First-principles data

[r2SCAN+rVV10] Y2Mg3As2P2 in Pm: formation energy per atom = -1.19 eV atom⁻¹
[r2SCAN] orthorhombic YBeZrN3 in Cmcm, no. 63, NM calculation: formation energy per atom = -1.64 eV atom⁻¹
[r2SCAN] tetragonal YMnNiSi2 in P4/nmm, no. 129: formation energy per atom = -0.76 eV atom⁻¹
[r2SCAN+U] monoclinic Mn2MoTc2F15 in Cc, no. 9: formation energy per atom = -2.68 eV atom⁻¹
[r2SCAN+rVV10] NbMn2 Laves phase: formation energy per atom = -0.07 eV atom⁻¹; vs expt.: formation enthalpy -45.04 kJ/mol (C14 Laves, MgZn2-type, 298 K, drop isoperibolic calorimetry in Ni bath)
[r2SCAN] orthorhombic Cu2AuGe in Pmma, no. 51: formation energy per atom = 0.01 eV atom⁻¹
[r2SCAN] orthorhombic Sr2Ga2TiTa2O10 in Imm2, no. 44: formation energy per atom = -2.82 eV atom⁻¹
[r2SCAN+U] orthorhombic LaTi3O6 in P212121, no. 19: formation energy per atom = -3.34 eV atom⁻¹
[r2SCAN+rVV10] Cu4SnO4 in P1: formation energy per atom = -0.94 eV atom⁻¹
[r2SCAN] triclinic BaMgWO5 in P-1, no. 2: formation energy per atom = -2.84 eV atom⁻¹
[r2SCAN+rVV10] orthorhombic MoMn3AlAs4 in Ama2, no. 40: formation energy per atom = -0.12 eV atom⁻¹
[r2SCAN] tetragonal BaNd2CuO5 in P4/mbm, no. 127: formation energy per atom = -2.86 eV atom⁻¹
[r2SCAN+U] orthorhombic Sr2LaCoO5 in Pna21, no. 33: formation energy per atom = -2.76 eV atom⁻¹
[r2SCAN] Li2Ti3VN6 in Pm: formation energy per atom = -1.47 eV atom⁻¹
[r2SCAN] In3Ge2 in P-3: formation energy per atom = 0.04 eV atom⁻¹
[r2SCAN+U] TlFeO(CO3) in P-1: formation energy per atom = -1.46 eV atom⁻¹
[r2SCAN] NbMoSn2 in P2/c: formation energy per atom = -0.04 eV atom⁻¹
[r2SCANh] monoclinic Ca5P3 in C2/m, no. 12: formation energy per atom = -1.28 eV atom⁻¹
[r2SCAN+rVV10] orthorhombic NpPd2Sb in Cmcm, no. 63: formation energy per atom = -0.70 eV atom⁻¹
[r2SCAN+U] orthorhombic CuFeSc2O5 in Pmn21, no. 31: formation energy per atom = -2.66 eV atom⁻¹
[r2SCAN+U+rVV10] rhombohedral Fe3Sb2O7Br in R3m, no. 160: formation energy per atom = -1.41 eV atom⁻¹
[r2SCAN+U] ErNi2ScO5 in P-1: formation energy per atom = -2.73 eV atom⁻¹
[r2SCAN] Cu2PtSi in I4/mcm: formation energy per atom = -0.25 eV atom⁻¹
[r2SCAN+rVV10] monoclinic Sn2GeO4 in P2/c, no. 13: formation energy per atom = -1.60 eV atom⁻¹